- SrPb (space group Cmcm): r2SCAN meta-GGA volume 36.6 Å³/atom [experiment: volume = 35.66 Å³/atom (diffraction)]
- Li2AgAl3O6 (space group No. 12): PBE+D3 calculated smallest direct gap 2.782 eV
- WTeO6 (space group No. 99): DFT (PBEsol) lowest optical phonon at the zone centre (negative if imaginary) -110.8 cm⁻¹
- InAl3N3As (space group No. 156), on the lattice of InGa3N3As: DFT (PBE) density of states within about 0.2 eV of the Fermi level 0.113 states/eV per atom
- RuAuGe2 (space group Pmn21): RPBE (remark: doubtful: it includes the strain energy of another functional's geometry) formation energy -0.01 eV/atom
- ZrMoC2 (space group P4/mmm), +2.25% uniaxial strain along [001]: PET-OMAD-S (machine-learned potential) energy relative to the unstrained cell 8.869 meV/atom, uniaxial stress, positive in tension 10.61 GPa
- WMoZn12 (space group R-3m), -4.5% biaxial strain in the (0001) plane: PW91 volume 15.0 Å³/atom
- PbSnTe2 (space group P4/mmm), +2.4% uniaxial strain along [001], other dimensions held: r2SCAN meta-GGA energy relative to the unstrained cell 6.349 meV/atom, uniaxial stress, positive in tension 2.427 GPa
- Al2InGaO6 (space group No. 164): vdW-DF-C09 volume 10.4 Å³/atom
- beta-germanium(IV) nitride (space group No. 176): DFT (PBEsol) lowest optical phonon at the zone centre (negative if imaginary) 105.3 cm⁻¹, mean electronic relative permittivity 5.122, long-wavelength refractive index (mean over directions) 2.263, birefringence (extraordinary less ordinary index) 0.028 [experiment: Ge3N4 (Fd-3m): refractive index = 2.4 (Brillouin scattering combined with laser ultrasonics)]
- tantalum(V) oxide (Ta2O5) (space group No. 25): DFT (PBE) formation energy -2.81 eV/atom [experiment: Ta2O5 (phase not stated): formation enthalpy = -486 kcal/mol (298 K)]
- In2Al5 (space group No. 12), +1% biaxial strain in the (100) plane: DFT-LDA volume 19.0 Å³/atom